Calculated properties

r2SCAN meta-GGA run on AgAl6Sn in P4/mmm finished: mean atomic volume = 17.5 Å^3/atom
r2SCAN meta-GGA run on PdPt2Fe3 in Imma, no. 74, antiferromagnetic order between adjacent (110) planes finished: calculated density = 13.22 g/cm³, mean distance to the closest neighbouring atom = 2.655 Å
rVV10 run on aluminum oxybromide in Pmmn, no. 59 finished: conduction-band effective mass = 0.29 m_0
GGA-PBEsol run on Cd7HgS6Se2 in P3m1, no. 156 finished: mean atomic volume = 25.6 Å^3/atom
GGA-PBEsol run on Ni5Co4 in I4/mmm, no. 139 finished: magnetization M = 1.06 μB/atom
r2SCANh run on X2-Y2SiO5 in C2/c, -1% biaxial strain in the (001) plane finished: theoretical energy band gap = 6.34 eV [experiment: unstrained Y2SiO5 (C2/c): optical gap = 6.69 eV (8 K)]
GGA-PBEsol run on Ag2CuF4 in Cmce, +1% biaxial strain in the (001) plane finished: mean atomic volume = 15.2 Å^3/atom
rSCAN run on ruthenium monoboride in P-6m2, no. 187 finished: theoretical energy band gap = 0.00 eV
rSCAN run on L12 FePt3 in Pm-3m, at 10 GPa (remark: not the ground state) finished: electronic density of states near the Fermi level (within about 0.2 eV) = 0.748 states/eV per atom, avg. Fermi velocity vF = 4.277 10⁵ m/s, spin polarisation near the Fermi level = -29.49 %, highest spin moment of any atom = 3.449 Bohr magnetons [experiment: FePt3 (Pm-3m) at ambient pressure: ordered moment = 3.3 μB (for Fe)]
r2SCAN meta-GGA run on RuMnNb4 in Pmmn, no. 59 finished: a-axis lattice constant = 3.153 Å, cell parameter along the b axis = 4.503 Å, lattice parameter c = 13.53 Å, calculated density = 9.122 g/cm³, mean distance to the closest neighbouring atom = 2.684 Å
GGA-PBEsol run on V2NiS4 in C2/m, no. 12, at the lattice parameters of NiAl2S4 finished: mean distance to the closest neighbouring atom = 2.342 Å, mean distance d_avg of the 6 nearest atoms from the V site = 2.426 Å
HSE06 hybrid DFT run on Fe2RuSr3O9 in P-3m1, no. 164 finished: highest spin moment of any atom = 3.930 Bohr magnetons
DFT-LDA run on Sr2SI2 in R-3m, no. 166 finished: lowest zone-center optical phonon frequency (negative if imaginary) = 50.89 cm-1
GGA-PBEsol run on Ag3CuAl2 in Amm2, on the lattice of Ag3CuIn2 finished: mean distance to the closest neighbouring atom = 2.798 Å, mean distance d_avg of the 12 nearest atoms from the Al site = 2.917 Å
GGA-PBEsol run on Mn6NiAl in Pm-3 finished: mean atomic volume = 10.7 Å^3/atom
optPBE-vdW run on C5H5NO3 in P-1, no. 2 (remark: doubtful: it includes the strain energy of another functional's geometry) finished: heat of formation = -0.41 eV atom⁻¹